Computed values

Calculations on B4NSb3 (space group Pmm2) with PBE yield a calculated bandgap energy of 0.00 eV.
Calculations on Y$_3$GeN$_3$O$_2$ (space group Fmm2) ((001) biaxial strain, ε = +1.5%) with r²SCAN yield a calculated bandgap energy of 2.81 eV.
With HSE06@PBE, we obtain for ordered Ba0.5Ca0.5ZrO3 (space group P4/mmm) (same cell size and shape as BaSrZr2O6) a calculated bandgap energy of 5.06 eV.
With PBE, we obtain for Li2TaNbO6 (space group Pmm2) (+2.4% shear strain between [010] and [001]) a calculated bandgap energy of 1.92 eV.
With SCAN, we obtain for CaAl2SnO6 (space group R32) (at 5 GPa) a calculated bandgap energy of 1.71 eV.
With PBE0@PBE, we obtain for AlGa$_4$InN$_6$ (space group P3m1) (-2% [0001] uniaxial strain) a calculated bandgap energy of 3.06 eV.
Calculations on LaSn2NbO6 (space group P4/mmm) with LAK yield a calculated bandgap energy of 0.19 eV.
Calculations on NbMoSe$_4$ (space group Cmmm) with vdW-DF yield a calculated bandgap energy of 0.00 eV.
With PBEsol, we obtain for SnZrS$_2$Se$_2$ (space group P3m1) (uniaxial [1-100] strain of +2%, laterally clamped) a calculated bandgap energy of 0.41 eV.
Calculations on ReO3-type tungstic oxide ((001) biaxial strain, ε = -0.5%) with GW (G0W0 from PBE) yield a calculated bandgap energy of 1.07 eV. Experimentally, unstrained WO3 (P21/c) has a band gap of 2.7 eV (indirect).
With PBEsol, we obtain for Hf$_8$C$_5$ (space group R-3m) ((0001) biaxial strain, ε = +2%) a calculated bandgap energy of 0.00 eV.
With optB88-vdW, we obtain for CdI2-type zirconium(IV) selenide (cell parameters taken from SnSe$_2$) a calculated bandgap energy of 0.41 eV. Experiment gives unstrained ZrSe2 (P-3m1) a band gap of 1.2 eV.
Calculations on a sheet of Sn2SSe3 with PBE yield a calculated bandgap energy of 0.81 eV.
Calculations on SnHgEr (space group F-43m) with PBEsol yield a calculated bandgap energy of 0.00 eV.
Calculations on indium(II) sulfide (space group I4/mcm) (+0.75% [110] uniaxial strain) with PBE yield a calculated bandgap energy of 0.21 eV. In experiments on unstrained InS (Pnnm), the band gap is 1.9 eV (single crystal, 300 K, optical measurements).
Calculations on In$_2$YN$_3$ (space group Immm) with r²SCAN yield a calculated bandgap energy of 0.92 eV.
Calculations on Sn$_2$Cs$_2$Cl$_3$Br$_3$ (space group P4mm) with PBE yield a calculated bandgap energy of 0.76 eV. As measured, CsSnCl1.5Br1.5 (alloy, Pm-3m) has a band gap of 2.26 eV (diffuse reflectance).
Calculations on Nb$_2$SrBaO$_6$ (space group Fm-3m) ((001) biaxial strain, ε = +0.5%) with PBE yield a calculated bandgap energy of 0.00 eV.
Calculations on C16 FeZr$_2$ (+1.5% [100] uniaxial strain) with r²SCAN yield a calculated bandgap energy of 0.00 eV. In experiments on unstrained FeZr2 (I4/mcm), the band gap is 0 eV (a metal, no gap).
With r²SCAN, we obtain for In$_2$PAs (space group P-4m2) (+2% [001] uniaxial strain) a calculated bandgap energy of 0.44 eV.
Calculations on iron sesquioxide (space group R-3c) with LAK yield a calculated bandgap energy of 0.00 eV. When Fe2O3 (hematite, R-3c) is measured, the band gap is 2.1 eV (n-type).
Calculations on CsRbSiBrI5 (space group Imm2) (+2.4% biaxial strain in the (001) plane) with HSE06@PBE yield a calculated bandgap energy of 1.19 eV.
Calculations on indium pyrosilicate (space group C2/m) ((100) biaxial strain, ε = +3%) with HSE06@PBE yield a calculated bandgap energy of 4.62 eV.
With HSE06@PBE, we obtain for GeSi$_2$O$_6$ (space group C222) ((010) biaxial strain, ε$_∥$ = +1.6%, ε$_⊥$ = 0) a calculated bandgap energy of 6.14 eV.
With PBEsol, we obtain for SnInTe$_2$ (space group P4/mmm) ((001) biaxial strain, ε = -1%) a calculated bandgap energy of 0.00 eV.
With LAK, we obtain for Ni$_2$MoW (space group Pmm2) a calculated bandgap energy of 0.00 eV.
With B3LYP, we obtain for GeSi$_3$O$_8$ (space group C2) (uniaxial [001] strain of -3%, laterally clamped) a calculated bandgap energy of 6.94 eV.
With r²SCAN, we obtain for SnVS$_4$ (space group P2/m) (uniaxial [001] strain of +1.6%, laterally clamped) a calculated bandgap energy of 0.00 eV.
Calculations on molybdenum(IV) oxide (space group Fm-3m) with PBE yield a calculated bandgap energy of 0.52 eV.
With HSE06@PBE, we obtain for AlInP$_2$ (space group P-4m2) a calculated bandgap energy of 2.26 eV. In experiments on Al0.5In0.5P (alloy, F-43m), the smallest direct gap is 2.61 eV (film, 6e+17 carriers per cm³, p-type cladding layer in laser structure, photoreflectance).
Calculations on stannic oxide (space group P6$_3$mc) ((0001) biaxial strain, ε = +1.5%) with GW (G0W0 from PBE) yield a calculated bandgap energy of 2.32 eV. When unstrained SnO2 (rutile, P42/mnm) is measured, the band gap is 3.7 eV (0 K).
Calculations on AuGaS3 (space group Cc) with HSE06@PBE yield a calculated bandgap energy of 1.01 eV.